At the HSE06@PBE level, Tl2LiInCl6 in P4/mmm, #123 shows a theoretical energy band gap of 2.63 eV.
At the PET-OMat-S+D3(BJ) (machine-learned potential) level, ordered WSe1.75Te0.25 in Cm, #8 (+1.6% uniaxial strain parallel to [010]) shows a V/N of 20.8 Å³ per atom.
According to RPBE, Ba2Sn in Pnma (+4.5% uniaxial strain along [001]) has a V/N of 47.0 Å³ per atom.
According to HSE06@PBE, HfSnO4 in Cmmm, #65 (-2.4% uniaxial strain parallel to [001]) has a theoretical direct band gap of 4.285 eV.
At the DFT-PBEsol level, Li2BaTa2O7 in I4/mmm, #139 (remark: without LO-TO splitting) shows a highest phonon wavenumber at q = 0 (without LO–TO splitting) of 780 cm⁻¹.
Measurements on Mg0.75Cd0.25Te (alloy, F-43m) find a band gap of 2.8 eV (film). According to HSE06@PBE, ordered Mg0.75Cd0.25Te in P-43m, #215 (sheared by +1.12% between the [001] and [110] axes) has a theoretical direct band gap of 2.472 eV.
When unstrained MgTe (β, wurtzite, P63mc) is measured, the band gap is 3.49 eV (direct). According to DFT (r2SCAN), wurtzite MgTe (-1% biaxial strain parallel to (0001)) has a theoretical energy band gap of 3.18 eV.
According to rSCAN, a 2D form of ordered InSe0.5S0.5 (remark: doubtful) has an E_vac − E_CBM of 4.50 eV.
According to DFT-PBE, Mn3Co2Ni in P4/mmm (remark: without LO-TO splitting) has a highest phonon wavenumber at q = 0 (without LO–TO splitting) of 300 cm⁻¹.
According to DFT-PBE, 1T-RhTe2 in P-3m1, #164 has a total DOS at the Fermi energy of 0.645 states/eV per atom and a mean Fermi velocity ⟨v_F⟩ of 5.418 10⁵ m/s.
According to DFT-PBE, HfV3Si8 in Amm2, #38 (+1.5% uniaxial strain parallel to [001]) has an electronic DOS in a window of about ±0.4 eV centered on the Fermi energy of 0.537 states/eV per atom.
At the DFT (LDA) level, Tl3AsSe2S in Cm, #8 (+0.8% uniaxial strain parallel to [001]) shows a theoretical energy band gap of 0.22 eV.